Simulation summary

compound; symmetry; system; method; result; lab value
BiGaO₃ (bismuth gallium oxide); R3c; -; PET-OMat-S (machine-learned potential); volume 13 Å³/atom; -
Zr-Pt-Ni compound Zr₂PtNi; P4/mmm; -; WC; calculated band gap 0.0 eV; -
Fe-Au-Ni compound FeAuNi₂; R3̄m; -; SevenNet-0 (machine-learned potential); "shear modulus (Hill average) 25.89 GPa; Young's modulus (Hill average) 73.05 GPa; elastic constant C11 222.2 GPa; elastic constant C12 151.5 GPa; elastic constant C13 83.62 GPa; elastic constant C33 176.2 GPa"; -
Ta-Nb-W compound Ta₂NbW₃; Cmmm; (001) biaxial strain, ε = -1%; DFT (r2SCAN); "longest distance from Ta to its first shell of neighbours 2.795 Å; strain normal to the (001) plane 1.284 %"; -
GeSn₅N₈; F4̄3m; under uniaxial strain of +1.5% in the [001] direction; DFT (r2SCAN); "density 7.247 g/cm³; mean distance to the nearest neighbour 2.059 Å; shortest distance from Ge to its first shell of neighbours 1.974 Å; longest distance from Ge to its first shell of neighbours 1.974 Å; mean transverse strain -0.451 %"; -
CuIn₂Al₃O₈ (copper indium aluminum oxide); Cm; (001) biaxial strain, ε = +1.6%; DFT-PBE; magnetic moment 0.0 μB/atom; -
SnSi₂ (tin silicide); I4/mmm; -; GFN1-xTB (tight binding); volume 17 Å³/atom; -
Pb₃Ti₂SnO₉ (lead titanium tin oxide); Pm; -; DFT (r2SCAN); "shortest distance from Ti to its first shell of neighbours 1.786 Å; longest distance from Ti to its first shell of neighbours 2.262 Å"; -
BiLaO₃ (bismuth lanthanum oxide); R3c; -; DFT-PBE; "density 7.442 g/cm³; mean distance to the nearest neighbour 2.290 Å; lattice constant a 6.310 Å; lattice constant c 15.37 Å; mean distance from the La site to its 6 nearest neighbours 2.458 Å"; -
CuIn₂O₄ (copper indium oxide); Fd3̄m; -; DFT-PBEsol; "density 6.703 g/cm³; mean distance to the nearest neighbour 2.059 Å; lattice constant a 8.912 Å; mean distance from the Cu site to its 4 nearest neighbours 2.010 Å"; -
CsPd₂F₅ (cesium palladium fluoride); Imma; (001) biaxial strain, ε = +2.25%; DFT-PBE; volume 19 Å³/atom; unstrained CsPd2F5 (Imma): volume = 17.03 Å³/atom (diffraction)
MnWSb₂ (manganese tungsten antimonide); P3̄m1; under an applied pressure of 1.5 GPa; DFT-PBE; change in volume -1.802 %; -
Ta₃FeAl₂C (tantalum iron aluminum carbide); Fd3̄m; -; DFT-PBE; magnetic moment 0.0 μB/atom; -
CaZnCl₄ (calcium zinc chloride); -; sheet, constrained to the CaCdCl₄ lattice; r²SCAN+D3(BJ); calculated band gap 4.5 eV; -
W-Ni compound W₃Ni; Pm3̄m; -; MACE-MPA-0 (machine-learned potential); formation energy 0.1 eV/atom; -
SnSi₂Ge₃; P3m1; (0001) biaxial strain, ε = +1%; GFN1-xTB (tight binding); volume 25 Å³/atom; -